DFT results

Crystal  Symmetry  Case  Theory  Mean atomic volume [Å3/atom]  measured
InGa3PAs3  Amm2  -  r2SCAN+D4  23.2  -
PdKRbBr$_{4}$  Pmmm  at a pressure of 3 GPa  GGA-PBEsol  29.4  -
Ag$_{2}$LaSrGe$_{2}$  P$\bar{3}$m1  -  SevenNet-0 (machine-learned potential)  25.3  -
SnAg$_{2}$MgS$_{4}$  I$\bar{4}$2m  -  PET-OMAD-S (machine-learned potential)  23.2  -
Mg$_{2}$Cu$_{3}$Ni  P$\bar{3}$m1  -  GGA-PBEsol  13.5  -
ZrHfO$_{4}$  I$\bar{4}$m2  at a pressure of 7.5 GPa  PET-OMat-S (machine-learned potential)  13.8  -
HfSe$_{2}$  I$\bar{4}$2d  -  GGA-PBEsol  31.1  -
Sb2STeSe  P2/m  -  PET-MAD-S 1.6+D3(BJ) (machine-learned potential)  28.1  -
RhCaN  P4$_{2}$/mmc  -  AM05  15.8  -
Ta  Im-3m  -  AM05+SOC  17.6  volume = 18.06 Å³/atom (diffraction)
PbNi$_{4}$Sc  Cmmm  -  BEEF-vdW  15.5  -
Ni$_{4}$Pt$_{4}$SrBa$_{3}$  Pmm2  -  GGA-PBEsol  18.6  -